- Hf₂Co₄Si₃Ge (#38): PET-OMat-S (machine-learned potential) Voigt–Reuss–Hill shear modulus 90.64 GPa, modulus of elasticity (Hill average) 232.8 GPa, Poisson's ratio (Voigt–Reuss–Hill average) 0.284, polycrystalline longitudinal elastic wave velocity vl 5.739 km/s, speed of sound (shear waves, polycrystal) 3.152 km/s, Debye temperature from elastic wave velocities 437.8 K
- NpTe (Fm-3m): r2SCAN meta-GGA (remark: doubtful) compression modulus 55 GPa; vs experiment: bulk modulus 62 GPa
- Mn2Fe3Ni2 (I4mm): DFT (PBEsol) (remark: doubtful) unit-cell edge length a 2.435 Å, lattice constant c 24.60 Å, crystal density 8.989 g/cc, mean distance to the closest neighbouring atom 2.425 Å, min. Ni–1NN distance 2.435 Å, d_max from Ni to its first coordination shell 2.482 Å
- Ga₂In (#139): r2SCAN meta-GGA density of states within about 0.2 eV of the Fermi energy 0.399 states/eV per atom, Fermi velocity averaged over the Fermi surface 14.01 10⁵ m/s, elastic stiffness coefficient c11 42.56 GPa, elastic stiffness coefficient c12 49.28 GPa, elastic stiffness coefficient c13 53.65 GPa, elastic stiffness coefficient c33 50.94 GPa
- WAlF6 (Fm-3m): SCAN density of states within about 0.2 eV of the Fermi energy 1.800 states/eV per atom
- FeCr (#51): DFT (PBEsol) density of states within about 0.2 eV of the Fermi energy 1.612 states/eV per atom, Fermi velocity averaged over the Fermi surface 2.267 10⁵ m/s, electron spin polarization in an energy window around EF -3.67 %, largest on-site spin moment 0.202 μ_B
- LuCaNaH₆ (#174), +1.6% biaxial strain parallel to (11-20), zero out-of-plane strain: r²SCAN+rVV10 conduction-band effective mass 1.05 m0
- C₆H₂Br₂N₂O (#19), at 1 GPa: rVV10 volume per atom 13.0 Å^3/atom; vs experiment: C6H2Br2N2O (P212121) at ambient pressure: volume 13.87 Å³/atom (200 K, diffraction)
- SnIr₇ (#225): DFT (PBEsol) compression modulus 337 GPa
- TiCu2Al (Fm-3m), +2.4% biaxial strain in the (111) plane, other dimensions held: TM density of states within about 0.2 eV of the Fermi energy 0.442 states/eV per atom, Fermi velocity averaged over the Fermi surface 4.826 10⁵ m/s
- Ga₃Cu₂Ti₃ (#189): r2SCAN meta-GGA crystal density 6.681 g/cc, mean distance to the closest neighbouring atom 2.579 Å, unit-cell edge length a 6.735 Å, lattice constant c 3.036 Å, Cu-site bond length averaged over the 11 nearest neighbours 2.660 Å
- VB₄ (#71): N12 (remark: without LO-TO splitting) highest phonon wavenumber at q = 0 (without LO–TO splitting) 864 cm⁻¹
- RuCuC5N6O (I4mm): PBEsol+U magnetization M 0.07 μB per atom
- Pb4Sb2S (I4/mmm): N12 volume per atom 33.0 Å^3/atom
- ZnLuCsF₆ (#149): optB88-vdW elastic stiffness coefficient c33 34.48 GPa, elastic stiffness coefficient c44 15.42 GPa, Poisson's ratio (Voigt–Reuss–Hill average) 0.346, polycrystalline longitudinal elastic wave velocity vl 3.428 km/s, speed of sound (shear waves, polycrystal) 1.664 km/s, Debye temperature from elastic wave velocities 208.3 K
- Ni₂SrO₆ (#162), same cell size and shape as SrPt₂O₆: HSE12 magnetization M 0.22 μB per atom
- Fe₃Ta₂Hf (#123): DFT (PBEsol) formation energy from the elements -0.25 eV/atom
- WCrB₈ (#31), at 12 GPa: r2SCAN meta-GGA density of states within about 0.4 eV of the Fermi energy 0.098 states/eV per atom
- NbTaCr₂C₄ (#74), Imma atomic arrangement with 46% mixed pairs: HISS calculated energy band gap 0.00 eV
- LiGeBiSe₃ (#156): rev-vdW-DF2 conduction-band effective mass 0.26 m0
- CuGaO2 (C2): MACE-MPA-0 (machine-learned potential) (remark: doubtful) formation energy from the elements -1.33 eV/atom
- NiZrSi₂ (#31): SCAN (remark: doubtful: it includes the strain energy of another functional's geometry) formation energy from the elements -0.65 eV/atom
- Cu₃AgSe₂ (#12): MACE-MPA-0 (machine-learned potential) wavenumber of the lowest-lying optical phonon at the Brillouin zone centre (negative if imaginary) 33.98 cm⁻¹
- vacancy-ordered double perovskite rubidium hexachloroplatinate (#225), (001) plane strained biaxially by +0.5%: r2SCAN meta-GGA elastic strain energy 0.106 meV/atom, mean in-plane normal stress in the tension-positive convention 0.120 GPa
- K2Li4SbAs (Pmm2), +2.25% biaxial strain in the (001) plane: DFT (PBEsol) median of the optical transition energies 3.317 eV, elastic strain energy 3.500 meV/atom, mean in-plane normal stress in the tension-positive convention 1.041 GPa
- Ti₄SrBa₃O₁₀ (#139): MACE-MPA-0 (machine-learned potential) formation energy from the elements -2.97 eV/atom
- D1a Ni₄W: DFT (PBEsol) density of states within about 0.2 eV of the Fermi energy 0.922 states/eV per atom
- Ru4SiGe (Pmn21): HSE06 hybrid DFT calculated energy band gap 0.00 eV
- Sn₃NiRu₂La₃ (#189): MACE-MPA-0 (machine-learned potential) (remark: doubtful: the cell is unstable against strain in DFT) compression modulus 80 GPa
- WVTi₃N₅ (#160): DFT (PBEsol) crystal density 8.058 g/cc, mean distance to the closest neighbouring atom 2.084 Å, unit-cell edge length a 2.944 Å, lattice constant c 36.93 Å, W-site bond length averaged over the 6 nearest neighbours 2.162 Å
- PdNi₅Fe (#44): SevenNet-0 (machine-learned potential) volume per atom 11.5 Å^3/atom
- NiLiNaCsO₂ (#119): r2SCAN meta-GGA volume per atom 16.2 Å^3/atom